{"formula": "LuPt2Si2", "sg": "I4/mmm", "case": "using the LuCr2Si2 cell parameters", "xc": "HSEsol", "calculated band gap [eV]": 0.00}
{"formula": "VPd2", "sg": "Immm", "xc": "DFT (r2SCAN)", "longest distance from V to its first shell of neighbours [Å]": 2.791}
{"formula": "Ca2MgH6", "sg": "P-3m1", "xc": "PBEsol+D3(BJ)", "volume [Å³/atom]": 9.7}
{"formula": "GdCo3B2", "sg": "P6/mmm", "xc": "BEEF-vdW", "density of states within about 0.4 eV of the Fermi level [states/eV per atom]": 0.661, "spin polarisation near the Fermi level [%]": 3.64, "largest spin moment on one atom [μB]": 6.782}
{"formula": "LiZrRuP", "sg": "F-43m", "xc": "hybrid DFT (HSE06)", "calculated smallest direct gap [eV]": 2.528}
{"formula": "beta-KrF2", "sg": "P4_2/mnm", "case": "at 2 gigapascals", "xc": "rVV10", "lowest optical phonon at the zone centre (negative if imaginary) [cm⁻¹]": 38.06}
{"formula": "CrSe2", "sg": "Pa-3", "xc": "r²SCAN+rVV10", "density of states within about 0.4 eV of the Fermi level [states/eV per atom]": 0.353, "spin polarisation near the Fermi level [%]": 36.35, "largest spin moment on one atom [μB]": 2.805}
{"formula": "Cs2CdTe2", "sg": "Ibam", "xc": "r²SCAN+D3(BJ)-ATM", "mean electronic relative permittivity": 4.309, "long-wavelength refractive index (mean over directions)": 2.076}
{"formula": "Ga3AlP3Sb", "sg": "R3m", "xc": "hybrid DFT (HSE06)", "calculated band gap [eV]": 0.65}
{"formula": "ZrAu6Al", "sg": "P4/mmm", "xc": "DFT (LDA)", "density of states within about 0.2 eV of the Fermi level [states/eV per atom]": 0.605}
{"formula": "Ba2YAg5S6", "sg": "C2/m", "case": "biaxially strained by -0.5% in the (010) plane", "xc": "DFT-PBEsol", "static permittivity": 15.4}
{"formula": "Rb2LuSbTe4", "sg": "P2/m", "xc": "PET-MAD-S 1.6 (machine-learned potential)", "shear modulus (Hill average) [GPa]": 18.02, "Young's modulus (Hill average) [GPa]": 44.64, "Poisson's ratio (Hill average)": 0.238, "longitudinal speed of sound in a polycrystal [km/s]": 3.087, "transverse speed of sound in a polycrystal [km/s]": 1.809, "elastic Debye temperature [K]": 179.4}
{"formula": "rock-salt TaC", "sg": "Fm-3m", "case": "+1.6% biaxial strain in the (110) plane", "xc": "DFT (r2SCAN)", "remark": "doubtful", "phonon-limited resistivity at 300 K [μΩ cm]": 24.1, "measured": "unstrained TaC (Fm-3m): resistivity 25 μΩ cm (298 K)"}
{"formula": "MgZn2SeTe2", "sg": "P3m1", "case": "uniaxially strained by +1.2% along [0001]", "xc": "DFT (r2SCAN)", "lattice constant a [Å]": 4.275, "lattice constant c [Å]": 10.70, "density [g/cm³]": 4.800, "mean distance to the nearest neighbour [Å]": 2.609, "shortest distance from Te to its first shell of neighbours [Å]": 2.635, "longest distance from Te to its first shell of neighbours [Å]": 2.724}
{"formula": "Zn2Hg2SSeTe2", "sg": "Cmm2", "xc": "Stillinger-Weber (force field)", "shear modulus (Hill average) [GPa]": 21.30, "Young's modulus (Hill average) [GPa]": 57.33, "Poisson's ratio (Hill average)": 0.346, "longitudinal speed of sound in a polycrystal [km/s]": 3.632, "transverse speed of sound in a polycrystal [km/s]": 1.762, "elastic Debye temperature [K]": 196.1}
{"formula": "Ga3AlN3P", "sg": "R3m", "case": "biaxially strained by +1% in the (0001) plane", "xc": "WC", "calculated band gap [eV]": 0.30}
{"formula": "Ca2MgN2", "sg": "Cc", "xc": "r²SCAN+D4", "highest zone-centre vibration of the computed cell [cm⁻¹]": 516.1, "energy of mixing from Ca3N2 and Mg3N2 in the R-3c structure [meV/atom]": 56.84}
{"formula": "Cd3ZnSTe3", "sg": "Amm2", "xc": "PBEsol+U", "volume [Å³/atom]": 29.9}
{"formula": "InGaAsBi", "sg": "P3m1", "xc": "DFT (r2SCAN)", "density [g/cm³]": 6.445, "mean distance to the nearest neighbour [Å]": 2.585, "lattice constant a [Å]": 4.388, "lattice constant c [Å]": 7.238, "mean distance from the As site to its 4 nearest neighbours [Å]": 2.626}
{"formula": "Hf2ZrVN4", "sg": "P-6m2", "xc": "hybrid DFT (HSE06)", "energy of formation [eV/atom]": -1.47}
{"formula": "Ga3BP4", "sg": "P-4m2", "xc": "hybrid DFT (HSE06)", "calculated smallest direct gap [eV]": 1.448}
{"formula": "Sr2Zn3Al", "sg": "P-6m2", "xc": "DFT (r2SCAN)", "energy of formation [eV/atom]": -0.25}
{"formula": "Hf3NbSn2", "sg": "Amm2", "xc": "MACE-MPA-0 (machine-learned potential)", "transverse speed of sound in a polycrystal [km/s]": 1.789, "elastic Debye temperature [K]": 217.5}
{"formula": "TaNbMoP3", "sg": "R3", "xc": "DFT (r2SCAN)", "energy of formation [eV/atom]": -0.93}
{"formula": "Nb3C2", "sg": "R3m", "case": "using the Zr3C2 cell parameters", "xc": "v2-sregTM", "density of states within about 0.2 eV of the Fermi level [states/eV per atom]": 0.576}
{"formula": "RuRhGa2", "sg": "P4/mmm", "xc": "BEEF-vdW", "lowest optical phonon at the zone centre (negative if imaginary) [cm⁻¹]": 88.11}
{"formula": "MgNbVO2F8", "sg": "Cm", "xc": "DD-PBE0", "calculated band gap [eV]": 7.62}
{"formula": "K4Na2PSb", "sg": "P-6m2", "xc": "DFT (r2SCAN)", "volume [Å³/atom]": 33.9}
{"formula": "Pb2AlTaO6", "sg": "Fm-3m", "xc": "DFT-PBEsol", "lowest optical phonon at the zone centre (negative if imaginary) [cm⁻¹]": 30.71, "mean electronic relative permittivity": 6.569, "long-wavelength refractive index (mean over directions)": 2.563, "birefringence (extraordinary less ordinary index)": 0.000}
{"formula": "CdZnSeTe", "sg": "Cc", "xc": "DFT-PBEsol", "remark": "without LO-TO splitting", "top optical phonon [cm-1]": 210}
{"formula": "Cu2GaAlS3Se", "sg": "P1", "case": "using the Cu2InAlS3Se cell parameters", "xc": "hybrid DFT (HSE06)", "calculated band gap [eV]": 2.11}
{"formula": "BaHgSe2", "sg": "Amm2", "case": "uniaxial ε_[100] = +2%, ε_⊥ = 0", "xc": "DFT-PBEsol", "calculated band gap [eV]": 1.12, "measured": "unstrained BaHgSe2 (Pmc21): band gap 1.56 eV (optical diffuse reflectance spectroscopy)"}